Simulation summary

TaPd (P4/nmm); LDA; D(E) averaged from about 0.4 eV below to about 0.4 eV above EF: 0.633 states/eV per atom
BMn(001) (#63), 17.6 Å film; HSE06; magnetic moment: 1.35 μB per atom
AgDyTe2 (#113); r2SCAN; D(E) averaged from about 0.2 eV below to about 0.2 eV above EF: 0.758 states/eV per atom; DOS spin polarization near EF: -72.67 %; largest local magnetic moment (spin contribution): 4.809 μ_B
Mg5Zn4Al4 (I4/m), (101) surface, 7.6 Å film; PBEsol (remark: doubtful); D(E) averaged from about 0.2 eV below to about 0.2 eV above EF: 0.420 states/eV per atom
La5RuTe4 (I4/m), (001) surface, 9.6 Å film; PBEsol; D(E) averaged from about 0.2 eV below to about 0.2 eV above EF: 0.909 states/eV per atom
ClCoF, neutral chlorine vacancy (VCl) in a sheet, 36-atom cell; HISS; calculated max. energy gap near EF: 0.903 eV; calculated HOMO-LUMO gap: 0.831 eV; total spin magnetic moment of the cell: 35 μ_B; largest local magnetic moment (spin contribution): 2.683 μ_B
Pb7Se8Sn (#2), neutral selenium vacancy (VSe) (site 2 of 4), 32-atom cell, from the pure elements; MACE-MPA-0 (machine-learned potential); defect formation enthalpy ΔHf: 1.78 eV
Ag2AlSc4Zn (#166), neutral antisite silver on the zinc sublattice (AgZn), 32-atom cell; PBEsol; D(E) averaged from about 0.4 eV below to about 0.4 eV above EF: 0.955 states/eV per atom
Fe2Ni5Pt2, (100)-cut slab, about 12 Å thick (on the ordered crystal's own axes); HISS; calculated energy gap: 0.00 eV
LiZrMn2Se6 (P-3m1), neutral Zr-on-Se antisite (next to 3 Li and 3 Mn), 30-atom cell; r2SCAN+rVV10; D(E) averaged from about 0.4 eV below to about 0.4 eV above EF: 0.348 states/eV per atom; DOS spin polarization near EF: 53.03 %; total spin magnetic moment of the cell: 21.16 μ_B; largest local magnetic moment (spin contribution): 3.847 μ_B
Cs2NaWF6 (Fm-3m), Ba substituting for Cs, 1 in 6; PBEsol (remark: doubtful: the average over energy may be far from the value at the Fermi level itself, and can even change the other way); D(E) averaged from about 0.4 eV below to about 0.4 eV above EF: 0.821 states/eV per atom
MoTaW3 (#42); SOGGA; atomic volume: 15.9 Å^3/atom
In5Ga2Te5Se2 (P1), neutral In vacancy (site 2 of 5), 42-atom cell, from the pure elements; PET-OMat-S (machine-learned potential); defect formation enthalpy ΔHf: 0.56 eV
AlC4TaTi6 (#187), neutral titanium vacancy (VTi) (site 1 of 3), 48-atom cell; HSE06; D(E) averaged from about 0.4 eV below to about 0.4 eV above EF: 0.378 states/eV per atom
C2Li3NaO6 (#164); RPA@r2SCAN; ΔHf: -1.84 eV per atom
AgCaSr(100) (#107), 9.5 Å film; HSE06; D(E) averaged from about 0.2 eV below to about 0.2 eV above EF: 0.640 states/eV per atom
N4Nb2TaV (#187), tungsten-on-vanadium substitution (W_V), 1 in 4; HSE06; D(E) averaged from about 0.4 eV below to about 0.4 eV above EF: 0.084 states/eV per atom
Ag5La4Pd2(100) (#10), 22.1 Å film; HSE06; calculated energy gap: 0.00 eV
K2O4U (#139), vanadium-on-uranium substitution, 20% V; r2SCAN; calculated max. energy gap near EF: 2.004 eV; calculated HOMO-LUMO gap: 0.036 eV
Li2O (P42/mnm); GW (G0W0 from PBEsol); calculated energy gap: 5.41 eV; vs experiment: Li2O (Fm-3m): optical gap 6.6 eV (optical absorption)
Hf5N4 (#87); PBEsol; D(E) averaged from about 0.2 eV below to about 0.2 eV above EF: 0.438 states/eV per atom
Ba3In4Sr2(10-11) (#164), 9.2 Å film; PBEsol; D(E) averaged from about 0.2 eV below to about 0.2 eV above EF: 0.609 states/eV per atom
Ca2CuPd2 (#71), neutral antisite palladium on the copper sublattice (PdCu), 30-atom cell, from the pure elements; PET-MAD-S 1.6 (machine-learned potential); defect formation enthalpy ΔHf: -0.56 eV
ordered Ta0.5Nb0.5P (#6); mTASK; calculated energy gap: 0.00 eV
PtSbTe(001) (#198), 9.8 Å film; rMS-RPBEl (remark: doubtful: it includes the strain energy of another functional's geometry); E_surf: 0.37 J m-2
HfP2Y (#166); PET-MAD-S 1.6 (machine-learned potential); lowest optical-branch frequency at the BZ center (negative for an imaginary mode): 116.0 1/cm
As2Li4Sr (#166), sulfur-on-arsenic substitution (SAs), 1 in 14; HSE06 (remark: doubtful); total spin magnetic moment of the cell: 0.250 μ_B; largest local magnetic moment (spin contribution): 0.004 μ_B
PtRhRu3 (#156); PET-MAD-S 1.6 (machine-learned potential); stiffness matrix element C44: 100.0 GPa; Poisson's ratio (Voigt–Reuss–Hill average): 0.304
AsCaN (#11), neutral nitrogen vacancy (VN), 48-atom cell; PBEsol+D3(BJ); calculated max. energy gap near EF: 0.203 eV; calculated HOMO-LUMO gap: 0.000 eV
AgAlY(11-20) (#187), 4.6 Å film; r2SCAN+D3(BJ)-ATM (remark: doubtful: the cells may differ in a second way, such as a distortion that only some of them made, so their differences needn't come from the stated change); E_surf: 1.50 J m-2
CoZnZr (#189); r2SCAN; polycrystalline longitudinal sound velocity: 4.985 km/s; transverse elastic wave velocity in the polycrystal: 2.120 km/s; Debye temperature from elastic wave velocities: 288.3 K
CaY2In9 (P4/mmm), Ag substituting for In (site 1 of 4), 1 in 18; HSE06; substitution energy E_sub: 0.09 eV